First-principles data

formula & space group & system & theory & remark & result & observed \\
\hline
CdZnSSe & Pmm2 & +1.6% uniaxial strain along [001] & DFT-PBE & doubtful & average high-frequency dielectric constant 7.005; direction-averaged n(0) 2.647 & - \\
monoclinic Sn4Se5S3 & Cm, #8 & uniaxial strain ∥ [001]: +4.5% & PBE+D3(BJ) & doubtful & average high-frequency dielectric constant 9.532; direction-averaged n(0) 3.087 & - \\
trigonal HgAs2O6 & P-31m, #162 & biaxially strained by +1.5% in the (0001) plane & DFT-PBEsol & doubtful & average high-frequency dielectric constant 5.243; direction-averaged n(0) 2.290 & - \\
Sr2PbSnO6 & I4/m & - & DFT-PBE & doubtful & average high-frequency dielectric constant 5.838; direction-averaged n(0) 2.416 & - \\
rhombohedral CdMgSTe & R3m, #160 & biaxially strained by +1% in the (10-10) plane & DFT-PBE & doubtful & average high-frequency dielectric constant 6.366; direction-averaged n(0) 2.523 & - \\
cubic BaZrO3 & Pm-3m & -1% biaxial strain in the (110) plane & DFT-PBEsol & - & average high-frequency dielectric constant 4.945; direction-averaged n(0) 2.224 & unstrained BaZrO3 (Pm-3m): electronic permittivity 4 \\
LiI & Fm-3m & at 3 GPa & DFT-PBE & - & average high-frequency dielectric constant 4.464; direction-averaged n(0) 2.113; Δn (ne − no) 0.000 & LiI (Fm-3m) at ambient pressure: electronic permittivity 3.8 (tabulated), refractive index 1.906 (extrapolated to infinite wavelength) \\
trigonal LiNiO6Cl & P312, #149 & - & DFT-PBE & doubtful & average high-frequency dielectric constant 7.403 & - \\
orthorhombic Zn3SSeTe & Imm2, #44 & - & DFT-PBEsol & doubtful & average high-frequency dielectric constant 7.691; direction-averaged n(0) 2.773 & - \\
Cu2Se & R-3m & - & DFT-PBEsol & doubtful & average high-frequency dielectric constant 14.41 & Cu2Se (α, Fm-3m): electronic permittivity 11.6 \\
trigonal GaAlPAs & P3m1, #156 & biaxially strained by +0.5% in the (0001) plane & DFT-PBEsol & doubtful & average high-frequency dielectric constant 10.52; direction-averaged n(0) 3.244 & - \\
AlBN2 & P3m1 & - & AM05 & - & average high-frequency dielectric constant 4.946; direction-averaged n(0) 2.224; Δn (ne − no) -0.002 & - \\
trigonal Se & P3121, #152 & biaxially strained by +1% in the (0001) plane & PBE+D3(BJ) & doubtful & average high-frequency dielectric constant 19.79 & unstrained Se (trigonal, P3121): electronic permittivity 7.7 (in the basal plane) \\
HfZrS4 & P-4m2 & - & DFT-r2SCAN & doubtful & average high-frequency dielectric constant 10.83 & - \\
wurtzite AlAs & - & - & PBE+D2 & - & average high-frequency dielectric constant 9.374 & AlAs (zincblende, F-43m): electronic permittivity 8.16 \\
cubic Ba2Ta2O7 & Fd-3m, #227 & - & DFT-PBE & doubtful & average high-frequency dielectric constant 5.278; direction-averaged n(0) 2.297 & - \\
hexagonal WMoSe2Te2 & P-6m2, #187 & biaxially strained by -0.5% in the (0001) plane & PBE+D3(BJ) & doubtful & average high-frequency dielectric constant 16.74; direction-averaged n(0) 4.091 & - \\
corundum-type In2O3 & R-3c, #167 & - & DFT-PBE & doubtful & average high-frequency dielectric constant 5.255; direction-averaged n(0) 2.292 & In2O3 (Ia-3): electronic permittivity 4.08 (single crystal), refractive index 1.95 (at 1250 nm) \\
rhombohedral ZnGeN2 & R-3m, #166 & - & DFT-PBE & doubtful & average high-frequency dielectric constant 8.984; direction-averaged n(0) 2.997 & ZnGeN2 (alloy, P63mc): refractive index 2.35 (film, at 632.8 nm, rutile prism coupling) \\
h-ScN & P63/mmc, #194 & - & DFT-PBE & doubtful & average high-frequency dielectric constant 7.880; direction-averaged n(0) 2.807 & ScN (Fm-3m): electronic permittivity 8.3 (film, spectroscopic ellipsometry), refractive index 2.46 \\
O1-NiO2 & - & under biaxial strain of +1% in the (0001) plane, other dimensions fixed & PBE+D3(BJ) & doubtful & average high-frequency dielectric constant 13.34 & - \\
wurtzite AlSb & - & biaxially strained by -1% in the (11-20) plane & DFT-PBEsol & doubtful & average high-frequency dielectric constant 11.62 & unstrained AlSb (cubic, F-43m): electronic permittivity 10.24 \\
trigonal GeC5 & P3m1, #156 & biaxially strained by +2.4% in the (0001) plane & DFT (LDA) & - & average high-frequency dielectric constant 7.244; direction-averaged n(0) 2.692; Δn (ne − no) -0.043 & - \\
ideal β-cristobalite GeO2 & - & in the unit cell of TiO2 & DFT (LDA) & doubtful & average high-frequency dielectric constant 2.877; direction-averaged n(0) 1.696 & unstrained GeO2 (P42/mnm): electronic permittivity 4.4 (along c); unstrained GeO2 (quartz, P3121): refractive index 1.735 \\
orthorhombic TiSiO4 & Cmmm, #65 & - & DFT-PBE & doubtful & average high-frequency dielectric constant 5.748; direction-averaged n(0) 2.398 & - \\
hexagonal LiCl & P63mc, #186 & - & DFT-PBEsol & - & average high-frequency dielectric constant 2.492 & LiCl (Fm-3m): electronic permittivity 2.78 \\
NaCl & - & - & PBE+D3 & - & average high-frequency dielectric constant 2.502; direction-averaged n(0) 1.582; Δn (ne − no) 0.000 & electronic permittivity 2.32 (squared refractive index extrapolated from visible to infinite wavelength), refractive index 1.544 (rocksalt, white light) \\
zinc-blende SnC & F-43m, #216 & - & DFT-PBEsol & doubtful & average high-frequency dielectric constant 10.32; direction-averaged n(0) 3.212 & - \\
HfO2 & P42/nmc & +2% biaxial strain in the (001) plane & DFT (LDA) & - & average high-frequency dielectric constant 5.065 & unstrained HfO2 (phase not stated): electronic permittivity 4 (from refractive index squared) \\
monoclinic HfSe2 & P21/c, #14 & under biaxial strain of +2% in the (100) plane, other dimensions fixed & DFT-r2SCAN & doubtful & average high-frequency dielectric constant 11.11; direction-averaged n(0) 3.332 & unstrained HfSe2 (P-3m1): electronic permittivity 7.25 (in the basal plane, FTIR micro-reflectance), refractive index 2.84 \\
CdZnS2 & P3m1 & -4.5% biaxial strain in the (0001) plane & DFT-PBE & doubtful & average high-frequency dielectric constant 6.251; direction-averaged n(0) 2.500 & - \\
rock-salt CsCl & Fm-3m & - & PBE+D3(BJ) & - & average high-frequency dielectric constant 2.466; direction-averaged n(0) 1.570; Δn (ne − no) 0.000 & refractive index 1.534 (rock-salt, at 589 nm, high-temperature phase); CsCl (Pm-3m): electronic permittivity 2.62 \\